Compound & Symmetry & System & experimental value & Functional & Remark & Result \\
\hline
cubic ZrO2 & Fm-3m & neutral Li interstitial, 24-atom cell & - & DFT (PBEsol) & doubtful & cell spin magnetic moment 0.013 μ_B; highest spin magnetic moment among all atomic sites 0.001 μ_B \\
tetragonal CoSi$_{2}$ & #139 & C$_{\mathrm{i}}$ (q = 0), (001) biaxial strain ε = -1.2%, 24-atom cell, Si-rich limit & - & PET-OMat-S (machine-learned potential) & - & formation energy E$_{f}$ 3.14 eV \\
rhombohedral ordered In$_{0.5}$GaAl$_{0.5}$O$_{3}$ & #146 & Ti$_{\mathrm{In}}$, 1-in-4 replacement & - & DFT (PBEsol) & - & energy of substitution -2.65 eV \\
monoclinic Ga$_{2}$InAs$_{3}$ & #6 & O$_{\mathrm{i}}$ (q = 0), 24-atom cell, μ$_{i}$ = μ$_{i}$(pure element) & - & DFT (PBEsol) & - & formation energy E$_{f}$ -1.07 eV \\
zinc-blende CdS & #216 & (110) facet, t$_{film}$ = 16.8 Å & CdS (P63mc): electron affinity = 4.8 eV (single crystal, photoemission) & DFT (LDA) & - & electron affinity 4.55 eV \\
triclinic GaAgBeS$_{3}$ & #2 & (100) facet, t$_{film}$ = 4.9 Å & - & DFT (LDA) & - & nearest-neighbor distance averaged over all atoms 2.177 Å; slab thickness between the outermost nuclei 3.233 Å; shortest nearest-neighbor distance 2.059 Å \\
orthorhombic Al$_{3}$P$_{2}$As & #44 & (010) facet, t$_{film}$ = 5.9 Å & - & PBE0@PBE & - & E$_{vac}$ − E$_{VBM}$ 6.16 eV \\
InGaSeTe & R3m & As substituting for Te, 1 in 7 & - & r²SCAN+D3(BJ) & - & lattice parameter along the a axis 4.045 Å; c-axis lattice parameter 24.74 Å; doped-site bond distance d$_{avg}$, averaged over the 3 nearest neighbours 2.427 Å; change in average atomic volume -2.301 % \\
rhombohedral ordered AlAs$_{0.5}$Sb$_{0.5}$ & #160 & Sb$_{\mathrm{Al}}$ (q = 0) (next to 1 As and 3 Sb), 28-atom simulation cell & - & DFT (PBE) & - & calculated widest gap in the density of states around E$_{F}$ 0.420 eV; calculated E$_{LUMO}$ − E$_{HOMO}$ 0.000 eV \\
monoclinic Ga$_{2}$NAs & #8 & Va$_{\mathrm{N}}$ (q = 0) (site 1 of 4), 32-atom cell, μ$_{i}$ = μ$_{i}$(pure element) & - & DFT (r2SCAN) & - & formation energy E$_{f}$ 1.98 eV \\
hexagonal Pd$_{5}$Sr & #191 & - & volume = 18.37 Å³/atom (diffraction) & DFT (PBEsol) & - & volume per atom 18.1 A^3/atom \\
trigonal Mg$_{2}$SrN$_{2}$ & #164 & Sr$_{\mathrm{i}}$ (q = 0), 30-atom simulation cell & - & DFT (r2SCAN) & doubtful: the moment doesn't fit the electron count, so bands are partly filled on this k-mesh & calculated widest gap in the density of states around E$_{F}$ 1.933 eV; calculated E$_{LUMO}$ − E$_{HOMO}$ 0.000 eV \\
tetragonal ordered Ca$_{0.5}$Sr$_{0.5}$O$_{2}$ & #97 & (100) facet, t$_{film}$ = 9.7 Å & - & DFT (PBE) & - & E$_{vac}$ − E$_{VBM}$ 3.75 eV \\
In2AlN3 & Cmc21 & (100) surface, 10.2 Å film & - & HSE06@PBE & - & calculated direct band gap 1.929 eV \\
rhombohedral TaLaMg$_{2}$O$_{6}$ & #148 & (11$\bar{2}$0) facet, t$_{film}$ = 11.1 Å & - & RPBE & - & E$_{vac}$ − E$_{VBM}$ 5.44 eV \\
monoclinic Co$_{4}$W$_{4}$B$_{2}$AsP & #6 & - & - & TPSS & doubtful: it includes the strain energy of another functional's geometry & formation enthalpy -0.31 eV atom⁻¹ \\
ScTaGe4 & F222 & - & - & MACE-MPA-0 (machine-learned potential) & - & compression modulus 139 GPa \\
monoclinic ordered GeS$_{0.2}$Se$_{0.2}$Te$_{0.6}$ & #8 & (010) facet, t$_{film}$ = 6.2 Å & - & PBE0@PBE & - & calculated direct band gap 1.767 eV \\
CoICl & - & free-standing 2D crystal & - & DFT (PBEsol) & - & calculated energy gap 0.00 eV \\
rhombohedral AgCu$_{3}$Mg$_{2}$ & #166 & Au$_{\mathrm{Cu}}$, x_Au = 16.7% & - & DFT (LDA) & - & lattice parameter along the a axis 5.008 Å; c-axis lattice parameter 12.82 Å; doped-site bond distance d$_{avg}$, averaged over the 6 nearest neighbours 2.583 Å; change in average atomic volume 4.176 % \\
2H-SiC & #186 & - & SiC (phase not stated): formation enthalpy = -65.3 kJ/mol (298 K, marked uncertain) & PBE+D3 & doubtful: it includes the strain energy of another functional's geometry & formation enthalpy -0.29 eV atom⁻¹ \\
tetragonal ordered Zr$_{0.5}$Ti$_{0.5}$S & #99 & - & - & PET-OMat-S (machine-learned potential) & - & lowest q = 0 optical phonon frequency ν$_{opt}$ (minus sign if imaginary) 29.61 cm-1 \\
SiGe & P63mc & (10-10) surface, 13.6 Å film, hydrogen-capped & - & HSE06@PBE & - & electron affinity 3.42 eV \\
tetragonal WAu$_{2}$S$_{4}$ & #111 & - & - & DFT (LDA) & doubtful: it includes the strain energy of another functional's geometry & formation enthalpy -0.28 eV atom⁻¹ \\